Within DFT (PBE), the (1 1 0) surface of zinc-blende GaSb (F-43m, cubic) (thickness t = 17.1 Å) is found to have a VBM depth below vacuum of 4.35 eV. In experiments on the (110) surface of GaSb (F-43m), the ionisation energy is 4.91 eV ((110) face).
The (0 1 0) surface of AgTlTe (Pnma, orthorhombic) (thickness t = 7.4 Å) was studied in DFT (PBEsol), where its VBM depth below vacuum equals 4.71 eV.
Within PBE+D3(BJ), an isolated sheet of InS (P63/mmc, hexagonal) (3-layer stack) is found to have a VBM depth below vacuum of 5.99 eV.
An isolated sheet of Bi2Sb2S3Te3 (Cm, monoclinic) (2-layer stack) was studied in PBE+D3(BJ) (remark: doubtful), where its VBM depth below vacuum equals 5.81 eV.
Within DFT (PBE), the (1 0 0) surface of rutile (TiO2) (thickness t = 4.6 Å) is found to have a VBM depth below vacuum of 7.96 eV. In experiments on TiO2 (P42/mnm), the ionisation energy is 8.2 eV ((110) face).
The (010) surface of AgTlSe (Pnma) (11.5 Å film) was studied in r2SCAN meta-GGA, where its VBM depth below vacuum equals 4.96 eV.
Within r2SCAN+D3(BJ)-ATM, the (1 0 0) surface of InGaAl2N4 (I-4, tetragonal) (thickness t = 6.8 Å) is found to have a VBM depth below vacuum of 5.06 eV.
The (0 0 1) surface of GeSiN2O (P21, monoclinic) (thickness t = 9.6 Å) was studied in HSE06@PBE, where its VBM depth below vacuum equals 7.44 eV.
Within DFT-LDA, a sheet of HfSSe (P3m1) (3 layers) (remark: doubtful) is found to have a VBM depth below vacuum of 5.98 eV.
Within r2SCAN meta-GGA, a (001) film of Li4NH (about 10 Å thick) is found to have a VBM depth below vacuum of 2.42 eV.
The (1 0 0) surface of HfO2 (Pca21, orthorhombic) (thickness t = 10.4 Å) was studied in DFT (PBE), where its VBM depth below vacuum equals 7.13 eV.
Within PBE+D3(BJ), an isolated sheet of GeSiP2 is found to have a VBM depth below vacuum of 5.73 eV.
Within HSE06@PBE, the (11-20) surface of MgCdSSe (P3m1, trigonal) (thickness t = 8.3 Å) is found to have a VBM depth below vacuum of 6.91 eV.
A thin film exposing the (110) face of GaP (thickness ≈ 12 Å, Sb substituted for the outermost P) was studied in HSE06@PBE, where its VBM depth below vacuum equals 4.43 eV.
A neutral tellurium-site vacancy in a sheet of MoSTe (simulation box of 36 atoms) was studied in HSE06 hybrid DFT (remark: doubtful), where its VBM depth below vacuum equals 4.86 eV.
The (11-20) surface of Cd5S3Se2 (R3m, rhombohedral) (thickness t = 4.2 Å) was studied in DFT (PBE), where its VBM depth below vacuum equals 5.89 eV.